formula; symmetry; case; measured; theory; remark; V/N [Å³ per atom]
β-MnO2; P42/mnm; -; volume = 9.21 Å³/atom (diffraction); PBEsol; not the ground state; 9.2
Ag₃Ga₄; I4/mmm; -; -; PET-OMAD-S (machine-learned potential); -; 17.0
ReIrCu₂N₆; R3̄; at 16 GPa; -; LDA; -; 9.4
PtAu; Pm3̄m; -; -; r2SCAN; -; 16.4
Li₂GeO₃; Cmc2₁; -; volume = 10.66 Å³/atom (diffraction); PBEsol; -; 10.6
karrooite (MgTi₂O₅); Cmcm; at 9 GPa; MgTi2O5 (Cmcm) at ambient pressure: volume = 11.37 Å³/atom (diffraction); rigid-ion Morse (force field); -; 11.1
PbTiI6; R3; -; -; vdW-DF2; -; 41.5
Ca2CdMn2O7; Cmcm; -; -; PBE+U; -; 11.6
SbInSe₂Te; R3m; -; -; PBE+D3(BJ); -; 27.5
tetragonal SrC₂; I4/mmm; -; volume = 19.09 Å³/atom (diffraction); PBEsol; -; 18.7
AuAg3; Pmmn; -1.2% uniaxial strain along [010]; -; PBEsol; -; 16.7
LiInBr₂I₂; P2/m; -; -; PBE+D3(BJ); -; 30.8